Simulation summary

compound & symmetry & case & theory & remark & result & experimental value \\
\hline
HgB2GeO6 & R-3 & - & GGA-PBEsol & - & calculated energy gap 2.13 eV & - \\
V$_3$Zn & Pm$\bar{3}$m & ferromagnetic (111) planes stacked antiferromagnetically & GGA-PBEsol & - & volume 13.1 Å³/atom & - \\
MoSn4C5 & P3m1 & - & DFT-LDA & doubtful: it includes the strain energy of another functional's geometry & formation enthalpy 0.85 eV atom⁻¹ & - \\
CuFeBr2I2 & P1 & +2% biaxial strain in the (010) plane & r2SCAN meta-GGA & doubtful & conduction-band effective mass 5.07 m_0 & - \\
Mg$_2$Cu$_3$SbO$_6$ & R$\bar{3}$c & (10$\bar{1}$0)-plane biaxial strain: -2.4%, cell clamped out of plane & N12-SX & - & calculated energy gap 2.77 eV & - \\
LaYScAlO$_6$ & R3 & (0001) in-plane biaxial strain of +1.6% & MACE-MPA-0+D3(BJ) (machine-learned potential) & - & volume 12.0 Å³/atom & - \\
orthorhombic SiS$_2$ & Ibam & (010) in-plane biaxial strain of -1.5% & HSE06+D3 & - & cell parameter a 5.480 Å; b 10.28 Å; unit cell dimension c 5.451 Å; density 1.995 g/cc; mean distance to the closest neighbouring atom 2.120 Å; min. Si–1NN distance 2.120 Å & SiS2 (Ibam): a = 5.564 Å (structure determination, on the paper's own axes); unstrained SiS2 (Ibam): density 2020 kg/m³ (298 K) \\
Ti$_2$SiWC$_4$ & P3m1 & - & r2SCAN meta-GGA & - & bulk modulus K 201 GPa & - \\
NiGaSe$_2$ & Amm2 & - & MACE-MPA-0 (machine-learned potential) & - & bulk modulus K 63 GPa & - \\
CO$_2$ phase III & - & - & rVV10 & - & directionally averaged hole effective mass (harmonic mean) 2.690 m_0 & - \\
Ca2MgAsN & P4/mmm & - & SevenNet-l3i5 (machine-learned potential) & - & C44 45.63 GPa; Hill-averaged Poisson ratio 0.210; polycrystalline longitudinal sound velocity 5.889 km/s; transverse acoustic velocity v$_T$ in polycrystalline form 3.568 km/s; Debye temperature (elastic) 437.2 K & - \\
MnFe$_5$Ga$_4$ & P4/mmm & - & GGA-PBEsol & - & net spin moment 0.43 μ_B/atom & - \\
Cs$_2$SiS$_3$ & C2/m & under uniaxial strain of +3% in the [100] direction & HSE06 hybrid DFT & - & cell parameter a 14.36 Å; b 7.198 Å; unit cell dimension c 10.19 Å; density 3.090 g/cc; mean distance to the closest neighbouring atom 2.578 Å; min. S–1NN distance 2.073 Å & - \\
YScCO & R$\bar{3}$m & - & GGA-PBEsol & - & formation enthalpy -1.86 eV atom⁻¹ & - \\
Sr$_2$HfMoO$_6$ & Fm$\bar{3}$m & in the Ba$_2$HfMoO$_6$ lattice & HSE06 hybrid DFT & - & calculated energy gap 0.00 eV & - \\
Sr$_3$Ta$_2$O$_3$S$_4$ & P6$_3$ & - & SevenNet-0 (machine-learned potential) & - & lowest optical-branch frequency at the BZ center (negative for an imaginary mode) 51.33 cm^-1 & - \\
Ta$_4$Ni & I4/m & - & HSE06 hybrid DFT & - & calculated energy gap 0.00 eV & - \\
Sc$_6$Bi$_2$SbSe$_3$ & C2/m & - & r2SCAN meta-GGA & - & mean density of states in a window of roughly ±0.4 eV centred on E$_F$ 0.496 states/eV per atom & - \\
Rb2VF4 & I4/mmm & spins parallel & HSE06 hybrid DFT & - & max. atomic spin moment m$_s$ 2.705 Bohr magnetons & - \\
NaInSe2 & I-42d & - & HSE06 hybrid DFT & - & calculated energy gap 2.43 eV & - \\
Pb$_3$ZnTaNbO$_9$ & P3m1 & - & HSE06 hybrid DFT & - & density 9.060 g/cc; mean distance to the closest neighbouring atom 2.052 Å; cell parameter a 5.725 Å; unit cell dimension c 7.134 Å; mean Pb-site bond distance (CN = 12) 2.901 Å & - \\
Ni4AuIn & C2/m & at 7.5 GPa & WC & - & calculated energy gap 0.00 eV & - \\
ordered Mg$_{0.4}$Zn$_{0.6}$S$_{0.2}$Se$_{0.8}$ & R3m & - & GGA-PBEsol & - & calculated energy gap 1.53 eV & - \\
Rb$_2$LiInH$_6$ & Fm$\bar{3}$m & - & HSE06 hybrid DFT & - & formation enthalpy -0.14 eV atom⁻¹ & - \\